## Sc2Co2Al (Immm)
r2SCAN results
bulk modulus: 113 GPa

## Y4Pd2Zn5 (P2/m)
r2SCAN results
interband ε2 (0.5 eV): 112
interband ε2 (0.75 eV): 59
interband ε2 (1 eV): 34
interband ε2 (1.25 eV): 25
interband ε2 (1.5 eV): 20
interband ε2 (2 eV): 13

## Ba2Ag12In7 (P-6)
r2SCAN results
plasma frequency: 3.67 eV
rms Fermi velocity: 6.34 ×10⁵ m/s
resistivity times mean free path: 23.9 ×10⁻¹⁶ Ω m²
lowest plasma frequency: 2.99 eV
highest plasma frequency: 4.74 eV
resistivity times mean free path along best axis: 14.2 ×10⁻¹⁶ Ω m²

## Sc6Co2Ge (Immm)
r2SCAN results
mean Bader charge (Sc): 1.22 e
mean Bader charge (Co): -2.28 e
mean Bader charge (Ge): -2.34 e

## C26H12N4S2 (P-1)
r2SCAN+rVV10 results
volume: 11 Å³/atom
expt.: volume = 11.65 Å³/atom (279 K, diffraction)

## Mg5AuIn (P4/mmm)
r2SCAN results
plasma frequency: 5.92 eV
rms Fermi velocity: 9.70 ×10⁵ m/s
resistivity times mean free path: 14.3 ×10⁻¹⁶ Ω m²
lowest plasma frequency: 5.22 eV
highest plasma frequency: 6.25 eV
resistivity times mean free path along best axis: 12.9 ×10⁻¹⁶ Ω m²

## Y4CoCr3O12 (P-1)
r2SCAN+U results
electron mass (at 5° from [110]): 1.8 m_e
electron mass (at 2° from [1−10]): 3.6 m_e
electron mass (along c): 38 m_e

## CrIrPt2 (P4/mmm)
r2SCAN with spin–orbit coupling results
magnetic anisotropy constant: 10.5 MJ/m³
magnetic anisotropy energy: 3.8 meV per magnetic atom
magnetic anisotropy field: 51 T
magnetic hardness parameter: 6.99
bound on the energy product: 54 kJ/m³
spin magnetisation: 0.52 T

## Ag3VSe4 (Pmn21)
r2SCAN+rVV10 results
mean electron effective mass: 2.30 m_e

## LaNiAs2 (I-4m2)
r2SCAN results
mean Bader basin volume (La): 21.1 Å³
mean Bader basin volume (Ni): 13.8 Å³
mean Bader basin volume (As): 23.6 Å³

## LaMgGa3 (I-4m2)
r2SCAN results
bulk modulus: 67 GPa

## Sr2YPdO6 (Fm-3m)
r2SCAN results
mean Bader charge (Sr): 1.65 e
mean Bader charge (Y): 2.17 e
mean Bader charge (Pd): 1.70 e
mean Bader charge (O): -1.19 e

## Y2ScRhAl3Si2 (Amm2)
r2SCAN results
elastic constant (C11): 206 GPa
elastic constant (C12): 74.4 GPa
elastic constant (C13): 65.3 GPa
elastic constant (C22): 179 GPa
elastic constant (C23): 55.2 GPa
elastic constant (C33): 199 GPa

## Pd3Pt2In (P21/m)
r2SCAN results
reflectance (450 nm): 59 %
reflectance (550 nm): 65 %
reflectance (633 nm): 67 %
reflectance (650 nm): 67 %

## Hf3TiS8 (R-3m)
r2SCAN+rVV10 results
formation energy: -1.7 eV/atom

## PdBi2 (Fm-3m)
r2SCAN+rVV10 results
formation energy: -0.2 eV/atom

## SrCa3Se4 (P4/mmm)
r2SCAN+rVV10 results
shear modulus: 35.1 GPa
Young's modulus: 85.9 GPa
Poisson ratio: 0.22
density: 4.03 g/cm³
hydrostatic bulk modulus: 51.7 GPa
universal anisotropy index: 0.48

## Sc3Ir2In3 (P-62m)
r2SCAN results
unscreened plasma energy of free electrons: 4.64 eV
least unscreened plasma energy over polarisations: 4.00 eV
lowest plasmon: 13.11 eV
plasmonic quality −ε1/ε2 at 633 nm: 0.13
sunlight absorbed by an opaque piece: 37 %
daylight through a 10 nm film: 25 %

## Pt3Au2In8 (Cmmm)
r2SCAN results
states at the Fermi level: 0.32 per eV per atom

## CaAg2InF8 (P2/m)
r2SCAN results
log moment slope with log volume: 0.02
hydrostatic bulk modulus: 90.4 GPa

## C24H48N2O2 (P-1)
r2SCAN+rVV10 results
elastic constant (C24): -4.0 GPa
elastic constant (C25): -0.8 GPa
elastic constant (C26): -3.4 GPa
elastic constant (C34): -2.5 GPa
elastic constant (C35): 2.4 GPa
elastic constant (C36): -0.8 GPa

## KCr5O8 (C2/m)
r2SCAN+U results
distance to the next valence band of its spin: 0.03 eV

## CuFeO3 (R-3)
r2SCAN+U shifted to the HSE06 gap results
refractive index at long wavelengths: 3.15
electronic permittivity: 9.92
refractive index at 589 nm: 4.08
birefringence at long wavelengths: 0.095
birefringence at 589 nm: 0.307
onset of direct absorption at 1 per μm: 1.82 eV

## LaZn3Sb3 (P63/mmc)
r2SCAN+rVV10 results
band centre from the valence band top (filled shells, Sb 5s): -9.74 eV
electrons per atom (filled shells, Sb 5p): 4.3
band centre from the valence band top (filled shells, Sb 5p): -2.80 eV

## La3RhSn5 (P-62m), 119Sn Mössbauer resonance
r2SCAN results
mean isomer shift against CaSnO3 or SnO2: 2.17 mm/s

## Ba2YCu3O6F (Pmmm)
r2SCAN results
electron mass (along a): 0.52 m_e
electron mass (along b): 0.90 m_e
electron mass (along c): 9.1 m_e

## TiP2Se6 (Fdd2)
r2SCAN with spin–orbit coupling results
valence spin splitting: 18 meV
conduction spin splitting: 8 meV

## Ti2Ta3Si4 (P21/c)
r2SCAN results
permittivity at 633 nm (ε1): 0.99
permittivity at 633 nm (ε2): 19

## Cd3O2 (Cc)
r2SCAN results
r2SCAN gap without the coupling: 0.99 eV

## CsIrO4 (I41/a)
r2SCAN results
volume: 22 Å³/atom

## Zn2Al2S5 (P21)
r2SCAN results
electrons per atom (filled shells, Zn 3d): 10
band centre from the valence band top (filled shells, Zn 3d): -5.92 eV
electrons per atom (filled shells, Al 3p): 1.6
electrons per atom (filled shells, S 3p): 4.9
band centre from the valence band top (filled shells, S 3p): -2.23 eV

## C20H20AgF6N4Sb (I-4)
r2SCAN+rVV10 results
electron mass (in the ab plane): 4.3 m_e
electron mass (along c): 1.6 m_e